Calculated properties

DFT-r2SCAN gives hexagonal magnesium diboride a D(E) averaged from about 0.2 eV below to about 0.2 eV above EF of 0.218 states/eV per atom, a mean Fermi velocity ⟨vF⟩ of 8.748 10⁵ m/s, a GH of 136.5 GPa, a VRH Young's modulus of 316.4 GPa, an elastic stiffness constant C11 of 466.8 GPa and an elastic stiffness constant C12 of 46.53 GPa. Measurements on it find a shear modulus of 115.6 GPa (polycrystal, 295 K, resonant ultrasound spectroscopy) and a Young's modulus of 272.5 GPa (ceramic, resonant ultrasound spectroscopy).

PW91 predicts that Hf2AuCuSi4 in P-4m2 has a D(E) averaged from about 0.2 eV below to about 0.2 eV above EF of 0.400 states/eV per atom.

PBE+D3(BJ) predicts that BiIn3Se2Te4 in Cm (remark: doubtful) has a D(E) averaged from about 0.2 eV below to about 0.2 eV above EF of 0.213 states/eV per atom.

DFT-PBE predicts that NbAs in P-6m2 has a D(E) averaged from about 0.2 eV below to about 0.2 eV above EF of 0.211 states/eV per atom.